MgB2Te4 (I4/m) by r²SCAN → bulk modulus 27 GPa
RbNiO6I (P312) by r²SCAN → bulk modulus 61 GPa
VCu3 (Pm-3m) by HSE06 (remark: doubtful) → bulk modulus 113 GPa
C6F6 (P21/c) by rVV10 → bulk modulus 12 GPa
CsRb3Gd4S8 (R-3m) by r²SCAN → bulk modulus 44 GPa
Mg2NiO4 (Imma) by PET-OMAD-S (machine-learned potential) → bulk modulus 151 GPa
ordered In0.5Ga0.5Bi (Amm2) by MACE-MPA-0 (machine-learned potential) → bulk modulus 34 GPa
TaP (Fm-3m) by PBEsol → bulk modulus 200 GPa [lab value: TaP (I41md): bulk modulus 225 GPa (synchrotron XRD in a diamond anvil cell)]
Nb2InO6 (C2/m) by SevenNet-0 (machine-learned potential) → bulk modulus 53 GPa
Na2YBiO4 (P2/m) by PBEsol → bulk modulus 81 GPa
MnCo2Pt4Ni (P2/m) by PET-OMat-S (machine-learned potential) → bulk modulus 126 GPa
PbTaNO2 (P4/mmm) by PBEsol → bulk modulus 215 GPa
Sr2In2Bi (Cmmm) by MACE-MPA-0 (machine-learned potential) (remark: doubtful: it relaxed to a cell whose proportions differ from the given one's by over 8%) → bulk modulus 29 GPa
MgHgZn3Te5 (Imm2) by PET-MAD-S 1.6 (machine-learned potential) → bulk modulus 43 GPa
Ta3B2 (P4/mbm) by PET-OMat-S (machine-learned potential) → bulk modulus 263 GPa
Rb2TaBr6 (Fm-3m) by PET-MAD-S 1.6 (machine-learned potential) → bulk modulus 14 GPa